{"formula": "ThSi2-type BaGe₂", "xc": "r²SCAN", "crystallographic density Dx [g/cm3]": 5.552, "average nearest-neighbor distance [angstrom]": 2.775, "lattice constant a [angstrom]": 4.794, "cell length c [angstrom]": 14.71, "first-shell ⟨d⟩ at the Ge site [angstrom]": 2.447, "experiment": "density = 5.6 g/cm³ (alpha-ThSi2 type, high-pressure phase, measured density), a = 4.755, c = 14.73 Å (alpha-ThSi2 type, high-pressure phase, X-ray diffraction)"}
{"formula": "WC", "sg": "#129", "case": "+2.25% isotropic strain within the (100) plane", "xc": "HSE", "computed band-gap energy [eV]": 0.00, "experiment": "unstrained WC (P-6m2): band gap = 0 eV (a metal, no gap)"}
{"formula": "CaIrO3-type MgGeO₃", "xc": "HSE", "computed minimum direct energy gap [eV]": 4.735, "experiment": "MgGeO3 (Pbca): optical gap = 5.68 eV (polycrystal, 295 K, diffuse reflectance)"}
{"formula": "TiCr2", "sg": "Fd-3m", "case": "at 16 GPa", "xc": "r2SCAN-L", "computed band-gap energy [eV]": 0.00}